Calculated properties

| Formula | Space group | System | Method | Remark | Result | measured |
|---|---|---|---|---|---|---|
| WAlO4 | C2/m | substitutional Ir impurity at the Al site, 1 of 8 replaced | r²SCAN0 | - | calculated maximum bandgap in the neighbourhood of the Fermi energy 2.926 eV; calculated HOMO-LUMO gap 2.926 eV | - |
| Cd2SeTe | Pmc21 | - | DFT (PBEsol) | - | volume 31.0 Å^3/atom | - |
| In2Ga3AsSb4 | R3m | (11-20)-oriented surface, 4.4 Å thick film | DFT-LDA | - | IP 5.01 eV | - |
| LiInSi2O6 clinopyroxene | - | - | DFT (PBEsol) | - | length of lattice vector a 9.815 angstrom; cell parameter along the b axis 9.121 angstrom; c 5.410 angstrom | a = 9.807, b = 9.055, c = 5.383 Å (powder, 295 K, X-ray diffraction, on the paper's own axes) |
| CoAg3Cu2 | C2/m | - | DFT (PBEsol) | - | volume 13.9 Å^3/atom | - |
| Rb4ZrTiSb4 | I222 | - | DFT (r2SCAN) | - | enthalpy of formation -0.63 eV atom⁻¹ | - |
| Cs2SnBr4I2 | I4/mmm | (100)-oriented surface, 15.9 Å thick film | DFT (r2SCAN) | - | calculated band gap 1.34 eV | Cs2SnBr4I2 (alloy, Fm-3m): band gap 1.63 eV (film, from diffuse reflectance spectra) |
| Sr2Au2Sb | Immm | substitutional Bi impurity at the Sb site, 16.7% Bi doping | HISS | - | density of electronic states g(E) within roughly 0.4 eV on either side of the Fermi level 0.409 states/eV per atom | - |
| rhombohedral In2O3 | - | substitutional P impurity at the In site, 1 of 16 replaced | hybrid DFT (HSE06) | - | calculated maximum bandgap in the neighbourhood of the Fermi energy 1.629 eV; calculated HOMO-LUMO gap 1.196 eV | undoped In2O3 (corundum type, R-3c): band gap 3.0 eV (approximate) |
| ThS2 | Fm-3m | neutral vacant S site, 48-atom supercell, S-rich conditions | DFT-LDA | doubtful: it includes the strain energy of another functional's geometry | E_form 4.49 eV | - |
| Rb2LiRhH6 | P-3m1 | neutral vacant Li site, 60-atom supercell, referenced to the pure elements | DFT (r2SCAN) | - | E_form 3.72 eV | - |
| IrO2 | P42/mnm | (101) surface, 7.7 Å film | hybrid DFT (HSE06) | - | density of electronic states g(E) within roughly 0.2 eV on either side of the Fermi level 0.302 states/eV per atom | - |